DFT results

Task: estimate the GGA-PBEsol result for MgSnN2 in Cm.
Answer: average volume per atom 14.0 A^3/atom

Q: What does GGA-PBEsol give for Rh2CuSi2 in P4/mbm?
A: The average volume per atom is 13.0 A^3/atom.

Q: What does MACE-MPA-0 (machine-learned potential) give for Pt3InSb in P-6m2?
A: The average volume per atom is 19.8 A^3/atom.

Q: What does GGA-PBEsol give for Ca3LaFe4C4 in I4mm (-0.5% biaxial strain in the (100) plane)?
A: The average volume per atom is 15.7 A^3/atom.

Task: estimate the LDA result for NaSrAlF6 in P312.
Answer: average volume per atom 13.3 A^3/atom
As measured, NaSrAlF6 (Pna21) has a volume of 12.72 Å³/atom (diffraction).

Q: What does GGA-PBEsol give for Ca2Pt3Zn in R-3m?
A: The average volume per atom is 18.0 A^3/atom.

Task: estimate the GGA-PBEsol result for K3ScCl6 in R-3 (+1.6% uniaxial strain along [0001]).
Answer: average volume per atom 30.1 A^3/atom

Task: estimate the GGA-PBEsol result for Hf3Rh6Zn2Ga in Immm (at 10 GPa).
Answer: average volume per atom 14.3 A^3/atom